Calculated properties

Calculations on rhombohedral CGaGeTa (R3m) with revPBE (remark: doubtful: it includes the strain energy of another functional's geometry) yield a ΔE_f of 0.28 eV atom⁻¹.
Calculations on GeHf3O8 (P312) with SCAN yield a conduction-band effective mass of 0.68 mₑ.
With PBE+D3(BJ), we obtain for orthorhombic Bi2ClISe2 (Pmn2_1) a conduction-band effective mass of 0.31 mₑ.
With PET-OMat-S (machine-learned potential), we obtain for orthorhombic IrMoO8Ru2 (Cmm2) an average volume per atom of 11.0 A^3/atom.
With PBE+U, we obtain for Ba2ScMn3O8 (P4/mmm) a magnetization M of 0.86 μB per atom.
Calculations on monoclinic Co2O13V4 (C2/m) with PBE+U yield a ΔE_f of -1.93 eV atom⁻¹.
Calculations on cubic O3P2 (Fd-3m) with r2SCAN+D3(BJ) (remark: doubtful) yield a directionally averaged hole effective mass (harmonic mean) of 4.369 mₑ.
Calculations on anti-ReO3 Cu3N (-3.6% uniaxial strain along [001], other dimensions held) with GGA-PBEsol (remark: without LO-TO splitting) yield a top zone-centre optical mode of 832 1/cm. When Cu3N (cubic anti-ReO3, Pm-3m) is measured, the highest zone-centre phonon is 629.1 cm⁻¹ (film, FTIR reflectivity and transmissivity).
Calculations on hexagonal-diamond Ge (P6_3/mmc) with GGA-PBEsol yield a ρ of 5.285 g cm⁻³, an average nearest-neighbor distance ⟨d_NN⟩ of 2.453 angstrom, an a-axis lattice constant of 4.000 angstrom, a cell parameter along the c axis of 6.588 angstrom and a minimum Ge–neighbor distance d_min of 2.453 angstrom. As measured, Ge (P63/mmc) has a = 3.986, c = 6.577 Å (nanostructure, synchrotron X-ray diffraction). As measured, Ge (diamond cubic, Fd-3m) has a density of 5.35 g/cm³ (given as specific gravity).
Calculations on trigonal Ga2InP3 (P3m1) (+0.5% biaxial strain in the (0001) plane) with GGA-PBEsol yield an average volume per atom of 22.0 A^3/atom.
With GW (G0W0 from PBE), we obtain for 4H-SZn (P6_3mc) a calculated electronic band gap of 3.37 eV. Experiment gives it a band gap of 3.85 eV (4H).
Calculations on β-AsLiSe2 with GGA-PBEsol yield an a-axis lattice constant of 12.23 angstrom, a unit cell dimension b of 5.381 angstrom, a cell parameter along the c axis of 5.476 angstrom, a ρ of 4.814 g cm⁻³, an average nearest-neighbor distance ⟨d_NN⟩ of 2.470 angstrom and an angle β between the conventional lattice vectors a and c of 113.4 degrees.